First-principles data

InGa2AlSb4 [Pmm2] by r2SCAN+rVV10 → computed widest band gap in the vicinity of the Fermi level 0.526 eV, computed HOMO-LUMO gap 0.526 eV
In$_{2}$Al$_{4}$AsP$_{5}$ [P3m1, trigonal] by DFT (PBEsol) → ΔE$_{f}$ -0.4 eV per atom
α-Co(0001) slab [P6$_{3}$/mmc, hexagonal], 7.9 Å film by DFT (PBE) → electronic DOS in a window of about ±0.2 eV centered on the Fermi energy 0.769 states/eV per atom, electron spin polarization in an energy window around E$_{F}$ -60.34 %, largest atomic spin magnetic moment 1.763 μ_B
Al$_{4}$GeO$_{8}$(001) slab [C2/m, monoclinic], 22.9 Å film by r2SCAN meta-GGA (remark: doubtful: it includes the strain energy of another functional's geometry) → surface energy 1.7 J/m²
AuBiAsCl [R3m, rhombohedral], sheet, 1 layer by PBE+D3(BJ) → mean nearest-neighbor separation 2.748 Å, thickness d from the bottommost to the topmost atom 5.067 Å, cell parameter a 3.894 Å
bcc Fe [Im$\bar{3}$m, cubic], substitutional Ni, 1 in 32 by DFT (PBEsol) (remark: doubtful) → total spin moment per cell 67.69 μ_B
NbSb$_{2}$ [C2/m, monoclinic] by DFT (PBEsol) → cell volume per atom 22 Å³ per atom; vs experimental value: volume 22.35 Å³/atom (diffraction)
TaW2 [P-3m1], (10-10) surface, 3.9 Å film by DFT (PBEsol) → WF 4.5 eV